Computed values

In experiments on RuAl (Pm-3m), the formation enthalpy is -120 kJ/mol. B2 RuAl (Pm-3m) was studied in PET-OMATPES (a learned potential that was trained on r2SCAN), at its own relaxed structure and not DFT's, where its formation energy equals -0.72 eV/atom.
In experiments on Fe2SiO4 (Pnma), the formation enthalpy is -1479.9 kJ/mol (fayalite, 298 K). Fe2SiO4 (Pnma) was studied in rVV10, where its formation energy equals -1.78 eV/atom.
Measurements on La3 S4 (I-43d) find a formation enthalpy of -401 kcal/mol (298 K). cubic La3 S4 (I$\bar{4}$3d, No. 220) was studied in r2SCANh, where its formation energy equals -2.51 eV/atom.
In experiments on PtGe (Pnma), the formation enthalpy is -91 kJ/mol, or -0.47 eV per atom (by direct synthesis calorimetry). Within vdW-DF2, MnP-type PtGe (Pnma, No. 62) is found to have a formation energy of -0.34 eV/atom.
Measurements on PbSO4 (Pnma) find a formation enthalpy of -219.9 kcal/mol (BaSO4 type, 298 K). Within HSEsol, anglesite (PbSO$_{4}$) is found to have a formation energy of -1.56 eV/atom.
Tl4PbTe3 (I4/mcm) was studied in r2SCANh, where its formation energy equals -0.43 eV/atom.
TlTaS3 (Pnma) was studied in MS2, where its formation energy equals -0.81 eV/atom.
monoclinic Cu1 Ga3 K2 Se6 (C2/c, No. 15) was studied in r2SCAN0, where its formation energy equals -1.05 eV/atom.
Experimentally, Fe3 P1 (I-4) has a formation enthalpy of -164 kJ/mol (tetragonal, 298 K). tetragonal Fe3 P1 (I$\bar{4}$, No. 82) was studied in r2SCAN0, where its formation energy equals -0.27 eV/atom.
tetragonal Na3SbS4 (P-421c) was studied in vdW-DF-cx, where its formation energy equals -0.82 eV/atom.
tetragonal Ce1 Ru2 Si2 (I4/mmm, No. 139) was studied in OFR2, where its formation energy equals -0.85 eV/atom.
monoclinic Ge1 In2 Li2 S6 (Cc, No. 9) was studied in PBE+D3, where its formation energy equals -0.81 eV/atom.
In the lab, LiCl (Fm-3m) shows a formation enthalpy of -408.4 kJ/mol (cubic, 298 K). Within optB86b-vdW, rock-salt LiCl (Fm-3m) is found to have a formation energy of -2.03 eV/atom.
Measurements on B1 K1 O2 (R-3c) find a formation enthalpy of -981.6 kJ/mol (298.15 K). rhombohedral B1 K1 O2 (R$\bar{3}$c, No. 167) was studied in PET-OMATPES (a learned potential that was trained on r2SCAN), at its own relaxed structure and not DFT's, where its formation energy equals -2.48 eV/atom.
Experiment gives SmAlO3 (Pnma) a formation enthalpy of -1790 kJ/mol (perovskite, 298 K). orthorhombic SmAlO$_{3}$ was studied in RPBE, where its formation energy equals -3.04 eV/atom.
Measurements on Ba2SiO4 (Pnma) find a formation enthalpy of -2287.8 kJ/mol (298 K). Within MS2, orthorhombic Ba$_{2}$SiO$_{4}$ is found to have a formation energy of -3.08 eV/atom.
CaSnSiO5 (C2/c) was studied in r2SCAN+D4, where its formation energy equals -2.80 eV/atom.
Within LAK, full-Heusler Rh$_{2}$MnGe is found to have a formation energy of -0.61 eV/atom.
In experiments on Bi2O3 (P21/c), the formation enthalpy is -573.9 kJ/mol. α-Bi$_{2}$O$_{3}$ (P2$_{1}$/c, No. 14) was studied in DFT (PBEsol), where its formation energy equals -1.25 eV/atom.
In the lab, PrPt (Cmcm) shows a formation enthalpy of -206.9 kJ/mol (298 K, high temperature calorimetry). PrPt (Pnma) was studied in vdW-DF3-opt2, where its formation energy equals -1.14 eV/atom.
tetragonal La5 Si3 (I4/mcm, No. 140) was studied in optB88-vdW, where its formation energy equals -0.60 eV/atom.
delafossite CuInO2 (R-3m) was studied in optB88-vdW, where its formation energy equals -1.31 eV/atom.
Within rVV10, natrotantite (Na$_{2}$Ta$_{4}$O$_{11}$) is found to have a formation energy of -2.93 eV/atom.
D03 Fe$_{3}$Ga was studied in r2SCANh, where its formation energy equals -0.04 eV/atom.
Re4Si7 (Cm) was studied in r2SCAN+rVV10, where its formation energy equals -0.43 eV/atom.
When SeO2 (P42/mbc) is measured, the formation enthalpy is -225.4 kJ/mol (tetragonal, 298.15 K). SeO2 (P42/mbc) was studied in BEEF-vdW, where its formation energy equals -0.65 eV/atom.
Within r2SCAN meta-GGA, Na2In2GeSe6 (Cc) is found to have a formation energy of -0.84 eV/atom.
In the lab, HfCo2 (Fd-3m) shows a formation enthalpy of -118 kJ/mol (by direct synthesis calorimetry). Within OFR2, cubic Laves phase HfCo$_{2}$ is found to have a formation energy of -0.37 eV/atom.
When Ca2MgSi2O7 (P-421m) is measured, the formation enthalpy is -926.2 kcal/mol (akermanite, 298 K). Within HSE06 hybrid DFT, åkermanite (Ca$_{2}$MgSi$_{2}$O$_{7}$) is found to have a formation energy of -3.08 eV/atom.
As measured, FeSe2 (Pnnm) has a formation enthalpy of -108.7 kJ/mol (powder, 298.15 K, assessed thermochemical data). Within r2SCAN meta-GGA, marcasite-type FeSe$_{2}$ (Pnnm, No. 58) is found to have a formation energy of -0.30 eV/atom.
EuIr2Si2 (I4/mmm) was studied in r2SCAN meta-GGA, where its formation energy equals -1.06 eV/atom.
Li2CdGeS4 (Pmn21) was studied in DFT (PBE), where its formation energy equals -0.87 eV/atom.